Simulation summary

crystal & space group & case & experiment & functional & remark & result \\
\hline
monoclinic C$_4$H$_{12}$Ag$_2$N$_4$O$_8$Pt & P2$_1$/c & P = 1.5 GPa & - & rVV10 & - & conduction-band effective mass 1.73 m_e \\
Co3Si & Pm-3m & no spin & - & HSE12s & - & DOS near E$_F$ (about ±0.4 eV) 0.775 states/eV per atom \\
LuMgSn2 & P4/nmm & - & - & PBEsol & - & DOS near E$_F$ (about ±0.2 eV) 0.491 states/eV per atom; Voigt–Reuss–Hill shear modulus 35.21 GPa; Hill Young's modulus E$_H$ 88.76 GPa; C$_{11}$ 95.88 GPa; C$_{12}$ 61.95 GPa; C$_{13}$ 36.98 GPa \\
monoclinic Ca$_2$NiN$_2$ & C2/m & - & - & r²SCAN & - & shortest Ni–neighbor distance in the first coordination shell 1.819 Å; longest Ni–X distance (X = first-shell neighbor) 1.897 Å \\
tetragonal TiRu$_2$Al & P4/mmm & - & - & BLYP & doubtful: it includes the strain energy of another functional's geometry & formation energy -0.74 eV atom⁻¹ \\
HfZr2Co9 & R-3m & -1% biaxial strain in the (0001) plane & - & PBEsol & - & mean atomic volume 12.3 Å³/atom \\
Sr2FeNbO6 & I4/m & - & - & optPBE-vdW & not the ground state; doubtful & formation energy -2.77 eV atom⁻¹ \\
monoclinic As$_4$Se$_2$S$_3$ & C2/c & uniaxial strain ∥ [100]: -1.2% & - & LDA & - & calculated smallest valence-to-conduction band gap at the same k-point 0.688 eV \\
tetragonal BaMgAsH & P4/nmm & - & - & PBEsol+D3 & - & elastic-constant Debye temperature T$_D$ 293.2 K \\
orthorhombic Ba$_2$IrCuCd$_4$ & Amm2 & - & - & PBEsol & - & cell parameter a 8.046 Å; unit cell dimension b 4.436 Å; length of lattice vector c 11.04 Å; D$_{calc}$ 8.262 g/cm^3; mean nearest-neighbour (NN) spacing 2.850 Å \\
CaMgMo2N6 & P1 & +2% biaxial strain in the (010) plane & - & r²SCAN & - & longest Ca–X distance (X = first-shell neighbor) 2.624 Å; (010) out-of-plane strain -1.628 % \\
demicheleite-(Br) (BiSBr) & Pnma & +3.6% biaxial strain in the (010) plane, other dimensions held & - & rev-vdW-DF2 & doubtful & hole effective mass (harmonic mean over directions) 1.431 m_e \\
tetragonal Sr$_2$Zn$_3$Ga$_4$Si & P$\bar{4}$m2 & - & - & r²SCAN & - & cell parameter a 4.320 Å; length of lattice vector c 10.75 Å; D$_{calc}$ 5.613 g/cm^3; mean nearest-neighbour (NN) spacing 2.705 Å \\
monoclinic CdSbS$_2$Cl & C2/m & - & - & r²SCAN & - & conduction-band effective mass 0.39 m_e \\
orthorhombic ordered Cd$_{0.6}$Hg$_{0.4}$S & Imm2 & - & - & B1WC & - & calculated bandgap 1.17 eV \\
tetragonal MgPd$_4$Zn$_2$Ga & P4/mmm & - & - & BEEF-vdW & - & calculated bandgap 0.00 eV \\
trigonal SrPbTeO$_6$ & P312 & - & - & r²SCAN & - & elastic-constant Debye temperature T$_D$ 344.3 K \\
tetragonal LuBiK$_2$F$_8$ & P4/mmm & - & - & r²SCAN & - & calculated bandgap 4.48 eV \\
trigonal InNiGaF$_6$ & P312 & - & - & PBEsol & doubtful: two programs disagree under PBEsol & hole effective mass (harmonic mean over directions) 3.907 m_e \\
A15 V$_3$Au & Pm$\bar{3}$n & uniaxial strain ∥ [110]: -1% & - & LDA & - & DOS near E$_F$ (about ±0.2 eV) 1.795 states/eV per atom \\
tetragonal EuSrTi$_2$O$_6$ & I$\bar{4}$2m & biaxial ε$_∥$ = +1.5%, (001) plane & - & MACE-MPA-0 (machine-learned potential) & - & elastic strain energy 4.976 meV per atom; average in-plane normal stress (+ tensile, − compressive) 4.281 GPa \\
orthorhombic Ni$_2$CuIn$_5$ & Imm2 & P = 16 GPa & - & PBEsol & - & DOS near E$_F$ (about ±0.2 eV) 0.344 states/eV per atom \\
orthorhombic PbZrO$_3$ & Amm2 & - & volume 14.36 Å³/atom (diffraction) & vdW-DF & - & mean atomic volume 15.5 Å³/atom \\
hexagonal MoCo$_3$ & P$\bar{6}$m2 & - & - & HSE12s & - & net spin moment 1.62 μ_B/atom \\
Li3N & P6/mmm & -2% biaxial strain in the (0001) plane & - & LDA & - & calculated smallest valence-to-conduction band gap at the same k-point 1.509 eV \\
tetragonal Ag$_4$La$_3$SbO$_4$S$_4$ & I4mm & - & - & PBEsol & - & conduction-band effective mass 0.67 m_e \\
La6InGa2 & P-62m & - & - & r²SCAN & - & mean atomic volume 31.5 Å³/atom \\
trigonal NiSb$_4$Te$_7$ & P$\bar{3}$m1 & P = 4 GPa & - & optPBE-vdW & doubtful: the average over energy may be far from the value at the Fermi level itself, and can even change the other way & DOS near E$_F$ (about ±0.4 eV) 0.470 states/eV per atom \\
tetragonal Fe$_4$CoSn$_4$ & I4/m & - & - & r²SCAN & - & formation energy 0.19 eV atom⁻¹ \\
orthorhombic Zr$_3$C$_2$N & Immm & keeping the Ti$_3$C$_2$N lattice & - & r²SCAN & - & DOS near E$_F$ (about ±0.2 eV) 0.175 states/eV per atom \\
monoclinic Ca$_2$LaAgS$_4$ & P2/m & - & - & WC & - & calculated bandgap 0.91 eV \\
cubic Sn$_4$GaS$_8$ & F$\bar{4}$3m & - & - & r²SCAN & - & D$_{calc}$ 4.324 g/cm^3; mean nearest-neighbour (NN) spacing 2.489 Å; cell parameter a 10.72 Å; average of the 6 shortest interatomic distances from the Sn site 2.671 Å \\